trigonal Cs₂LiRhF₆ (P3̄m1, No. 164), +2% uniaxial strain along [11-20], other dimensions held; DFT-PBEsol; total energy per atom referenced to zero strain: 0.871 meV atom⁻¹; uniaxial stress σ (positive in tension): 0.818 GPa
trigonal CrMo₂O₈ (P3̄m1, No. 164), on the lattice of WMo2O8; PBEsol+DMFT; max. long-lived d moment (PM state): 1.921 μ_B; max. instantaneous d moment: 2.301 μ_B
cubic carbon dioxide (Pa3̄, No. 205); vdW-DF-cx; ν (Hill average): 0.310 [experiment: Poisson's ratio = 0.26 (80 K)]
CdAl2SnO6 (P-3m1); r2SCAN+D3(BJ); mean atomic volume: 11.5 A^3/atom